Computed values

| Crystal | Symmetry | experimental value | Method | Remark | Result |
|---|---|---|---|---|---|
| In2GaAlS6 | R3 | - | SevenNet-0 (machine-learned potential) | - | GH 15.46 GPa; aggregate Young's modulus Y (VRH) 43.21 GPa; c11 113.4 GPa; c12 72.85 GPa; c13 43.24 GPa; c33 95.65 GPa |
| Cd₆S₃Se₂Te | Cm | - | Stillinger-Weber (force field) | - | GH 32.70 GPa; aggregate Young's modulus Y (VRH) 81.88 GPa |
| ZrN | P63/mmc | ZrN (Fm-3m): shear modulus 160 GPa; ZrN (fcc, Fm-3m): Young's modulus 510 GPa | DFT (PBE) | - | GH 147.8 GPa; aggregate Young's modulus Y (VRH) 369.5 GPa; c11 475.5 GPa; c12 138.3 GPa; c13 118.1 GPa; c33 513.4 GPa |
| Ta | Im3̄m | shear modulus 69.2 GPa (bcc, polycrystal, 298 K), Young's modulus 186 GPa (body-centered cubic, 298 K), C11 260.9 GPa (single crystal, 300 K), C12 161 GPa (bcc, single crystal, 298 K), C44 82.5 GPa (single crystal), Poisson's ratio 0.35 (annealed) | CHGNet 0.3.0 (machine-learned potential) | - | GH 26.91 GPa; aggregate Young's modulus Y (VRH) 77.18 GPa; c11 225.4 GPa; c12 179.6 GPa; c44 29.95 GPa; ν (Hill average) 0.434 |
| Y3GaN4 | R-3m | - | DFT (PBEsol) | - | GH 72.25 GPa; aggregate Young's modulus Y (VRH) 190.7 GPa; c11 302.2 GPa; c12 136.1 GPa; c13 95.24 GPa |
| Mn₄SnN₄ (manganese tin nitride) | P4̄3m | - | PET-OMat-S (machine-learned potential) | - | GH 22.15 GPa; aggregate Young's modulus Y (VRH) 62.23 GPa; c11 183.7 GPa; c12 70.85 GPa; c44 10.43 GPa |
| W₃Ni₂ intermetallic | I4/mmm | - | EAM (force field) | doubtful: it relaxed to a cell whose proportions differ from the given one's by over 8% | GH 104.4 GPa; aggregate Young's modulus Y (VRH) 268.7 GPa; ν (Hill average) 0.287; longitudinal wave speed cL in a polycrystal 4.743 km/s; shear sound speed (polycrystalline) 2.594 km/s; Debye temperature derived from elastic moduli 354.7 K |
| TiSnS₄ (titanium tin sulfide) | Imma | - | PET-MAD-S 1.6 (machine-learned potential) | - | GH 29.45 GPa; aggregate Young's modulus Y (VRH) 72.95 GPa |
| Nb6WC2P5 | P3m1 | - | PET-OMAD-S (machine-learned potential) | - | GH 120.7 GPa; aggregate Young's modulus Y (VRH) 304.1 GPa; c11 315.3 GPa; c12 122.3 GPa; c13 152.0 GPa; c33 446.9 GPa |
| Mn₂Co₄GaSi (manganese cobalt gallium silicide) | R3̄m | - | MACE-MPA-0 (machine-learned potential) | - | GH 101.1 GPa; aggregate Young's modulus Y (VRH) 256.8 GPa; c11 353.9 GPa; c12 115.7 GPa; c13 86.10 GPa; c33 389.7 GPa |
| CoZnSiO4 | Imma | - | PET-OMat-S (machine-learned potential) | - | GH 69.44 GPa; aggregate Young's modulus Y (VRH) 182.9 GPa |
| Sr₄Sn₃ intermetallic | I4̄3d | - | PET-OMat-S (machine-learned potential) | - | GH 12.66 GPa; aggregate Young's modulus Y (VRH) 33.41 GPa; c11 62.47 GPa; c12 15.03 GPa; c44 8.09 GPa |
| ordered Cd₀.₅Zn₀.₅Se | P3m1 | - | DFT (PBEsol) | - | GH 19.77 GPa; aggregate Young's modulus Y (VRH) 53.09 GPa; ΔE relative to P4̄m2 14.36 meV/atom |
| TaWCrC (tantalum tungsten chromium carbide) | P3̄m1 | - | PET-OMat-S (machine-learned potential) | - | GH 69.50 GPa; aggregate Young's modulus Y (VRH) 186.4 GPa; c11 377.3 GPa; c12 173.0 GPa; c13 110.8 GPa; c33 261.9 GPa |
| AlGa₂As₃ (aluminum gallium arsenide) | P3m1 | - | DFT-LDA | - | GH 44.86 GPa; aggregate Young's modulus Y (VRH) 111.9 GPa; ν (Hill average) 0.247; estimated Vickers hardness (empirical correlation) 6.773 GPa; longitudinal wave speed cL in a polycrystal 5.242 km/s |
| marcasite-type RuP2 | Pnnm | - | DFT (PBEsol) | - | GH 147.7 GPa; aggregate Young's modulus Y (VRH) 358.4 GPa; ν (Hill average) 0.213; longitudinal wave speed cL in a polycrystal 8.010 km/s; shear sound speed (polycrystalline) 4.835 km/s |